First-principles data

According to r2SCAN, zinc blende GaP has a ΔHf of -0.53 eV/atom. In experiments on GaP (F-43m), the formation enthalpy is -24.4 kcal/mol (sphalerite, 298 K, dissociation pressure). According to HSE06+D3, Ta₃O₇F [Cmm2] has an atomic volume of 11.9 Å³/atom. According to r2SCAN, RhO₂ [Pa-3] has a density of 7.89 g/cc, a cohesion energy of 4.61 eV/atom and a total DOS at the Fermi energy of 0.334 per eV per atom. Experimentally, RhO2 (tetragonal, P42/mnm) has a density of 7.2 g/cm³ (298 K). According to r2SCAN+rVV10, BaNi₂Sb₂ [I4/mmm] has an atomic volume of 22.5 Å³/atom. According to a constant relaxation time in r2SCAN with spin-orbit coupling, LiBeP [P4/nmm] (temperature: 600, doping: 20) has a Seebeck coefficient at 600 K and an electron concentration of 10²⁰ cm⁻³ in the constant relaxation time approximation of -161 uV/K and a Seebeck coefficient at 600 K and a hole concentration of 10²⁰ cm⁻³ in the constant relaxation time approximation of 190 uV/K. At the r2SCAN+U level, Mn2F5 [P-1] shows a bulk modulus B of 68 GPa. According to r2SCAN, PtBe [P213] has a width of the hyperbolic energy window of 0.00 eV, a C* (CIE L*C*h) of 3, a CIELAB L* of 82, an a* (redness/greenness) of 1, a b* of 3 and a lowest plasma energy ħω_p over all polarisations of 4.42 eV. According to r2SCAN, Mo₂Be₂C₃ [P6₃/mmc] has a ΔHf of -0.21 eV/atom. According to derived from HSE06 and from a study of the band edges with spin-orbit coupling (r2SCAN), Li₂AgSb [F-43m] has a calculated margin of the split-off energy over the gap that the coupling leaves of -0.14 eV. At the r2SCAN+U level, PbNi₃O₆ [R3] shows an electron DOS mass of 2.59 mₑ, a smallest splitting between the lowest and next conduction bands near the conduction band minimum of 0.70 eV, an effective electron mass mn* in the direction of lowest mass of 0.90 mₑ, an effective electron mass mn* in the direction of largest mass of 1.50 mₑ, an energy separation to the next conduction band at the CBM of 0.97 eV and a hole DOS mass of 6.65 mₑ. According to r2SCAN, Nd2CuO4-type La₂PdO₄ has a shear modulus G of 59 GPa and a Young's modulus E of 155 GPa. According to derived from HSE06 and from r2SCAN's bands fitted to HSE06's (with spin-orbit coupling), RbAuS [Cmcm] (temperature: 300, bands: hse06, carriers: holes, doping: 19) has a calculated band-gap energy (incl. SOC) of 2.84 eV. According to PBEsol, Y₂PtAg [Fm-3m] has a ΔHf of -0.77 eV/atom. At the HSE06 level, AgScSe₂ [P-42₁m] shows a calculated smallest direct gap of 1.39 eV. At the HSE06 level, BaZnOS [Cmcm] shows a calculated band gap of 3.41 eV. In experiments on it, the band gap is 3.9 eV (powder, diffuse reflectance). According to r2SCAN, NbMoSeS2 [P21/m] has a density of 5.98 g/cc, an E_compound − E_competing phases of 56 meV per atom, a cohesion energy of 5.09 eV/atom and a total DOS at the Fermi energy of 0.38 per eV per atom. According to PBEsol, SrMgBiH [P3m1] has a ΔHf of -0.58 eV/atom. According to r2SCAN, SrLaCd2Ge2 [P-3m1] has a density of 6.22 g/cc, an E_compound − E_competing phases of 32 meV per atom, a cohesion energy of 3.21 eV/atom and a total DOS at the Fermi energy of 0.40 per eV per atom. According to r2SCAN, Sc₂ZrP₂H₂ [R-3m] has a ΔHf of -1.24 eV/atom. According to PBEsol, quasi-harmonic to first order, Zr₃Nb₂Sn₃B [P6₃/mcm] has a PBEsol coefficient of linear thermal expansion (CLTE) at room temperature, averaged over the three axes of 7.2 ×10⁻⁶ K⁻¹, a linear thermal expansivity α averaged from 300 K to 1000 K using the PBEsol functional of 7.7 ×10⁻⁶ K⁻¹, a thermodynamic Gruneisen parameter γth from PBEsol at room temperature of 1.53 and a PBEsol thermal pressure coefficient at room temperature of 3.12 MPa/K. At the r2SCAN level, Zr₂N [P4₂/mnm] shows a ΔHf of -1.38 eV/atom. According to HSE06, LiSb₅S₈ [P-1] has a calculated band-gap energy (incl. SOC) of 1.80 eV. According to r2SCAN, ThMn2Al5 [Immm] has an atomic volume of 17.9 Å³/atom. At the r2SCAN level, YPd₄In₃ [Im-3m] shows a solar absorptance αs (flat surface) of 36 %, a negative of the ratio of the real to the imaginary part of the permittivity at 633 nm of 1.00, a reflectance (633 nm) of 67 %, a luminous transmittance in daylight (10 nm film) of 47 %, a reflectivity difference ΔR between polarisations at λ = 633 nm of 0 points and a principal plasma energy ratio ħω_p,mid/ħω_p,max of 1. At the r2SCAN+rVV10 level, KCa₂ScO₄ [Cmmm] shows a magnetic moment per atom of 0.00 μB per atom. According to HSE06, CsTmS₂ [P6₃/mmc] (remark: 4f levels left out) has a calculated band gap of 2.99 eV. At the r2SCAN+rVV10 level, LaOS [C2/m] shows a magnetic moment per atom of 0.00 μB per atom. At the r2SCAN+U level, double perovskite Tl₂NiMnO₆ shows an electron DOS mass of 0.20 mₑ, a smallest splitting between the lowest and next conduction bands near the conduction band minimum of 0.85 eV, an effective electron mass mn* in the direction of lowest mass of 0.30 mₑ, an effective electron mass mn* in the direction of largest mass of 0.31 mₑ, an energy separation to the next conduction band at the CBM of 0.96 eV and a hole DOS mass of 1.33 mₑ. According to r2SCAN+rVV10, Th₂GeN₂Te₂ [R-3m] has an atomic volume of 23.1 Å³/atom. According to r2SCAN's bands fitted to HSE06's (with spin-orbit coupling), 3R β-CuSCN (temperature: 300, bands: hse06, carriers: holes, doping: 19) has a HSE06 band gap of the underlying bands, including spin–orbit coupling of 3.38 eV. At the r2SCAN level, Sr2TiO3(TeO3) [R3] shows a ΔHf of -2.64 eV/atom. At the r2SCAN+rVV10 level, K₂Hf₃Se₆ [C2/m] shows a magnetic moment per atom of 0.00 μB per atom.